HSEsol run on beta-magnesium arsenide finished: computed minimum direct band gap = 1.643 eV [experiment: Mg3As2 (cubic, Ia-3): band gap 2.6 eV]
PBE0 run on BaSb2O6 in P-31m, -1.2% biaxial strain in the (0001) plane finished: computed minimum direct band gap = 5.592 eV
DFT-PBEsol run on AgAuS in Cmcm, +0.75% biaxial strain in the (001) plane finished: computed minimum direct band gap = 0.393 eV
DFT-PBE run on sulvanite-type copper tantalum selenide finished: computed minimum direct band gap = 2.030 eV
DFT-HSE06 run on hafnium titanate in I-4m2, -2.4% biaxial strain in the (001) plane finished: computed minimum direct band gap = 4.268 eV
HSE03 run on ε-FeSi in P213 (remark: doubtful: the step to a band edge, which was taken from another method's bands, may not hold here) finished: computed minimum direct band gap = 1.116 eV [experiment: smallest direct gap 0.07 eV (cubic FeSi (B20), single crystal, 7 K, spectroscopic ellipsometry)]
PBE0 run on WSiGe in P3_212, +1.5% uniaxial strain along [0001] finished: computed minimum direct band gap = 1.587 eV
PBE0 run on Hg4SeTe3 in P-43m, -3.6% uniaxial strain along [111], other dimensions held (remark: doubtful: the step to a band edge, which was taken from another method's bands, may not hold here) finished: computed minimum direct band gap = 0.834 eV
HSE06@PBE run on InAlPAs in Pmm2, +1% uniaxial strain along [001], other dimensions held finished: computed minimum direct band gap = 1.736 eV
B3PW91 run on SnSi7 in Pm finished: computed minimum direct band gap = 1.119 eV
HSE06@PBE run on cesium zirconium iodide in Fm-3m finished: computed minimum direct band gap = 2.919 eV
DFT (LDA) run on GeBi2SeTe3 in Imm2, at 3 GPa (remark: doubtful: the gap is so narrow that the bands may be crossed or inverted) finished: computed minimum direct band gap = 0.076 eV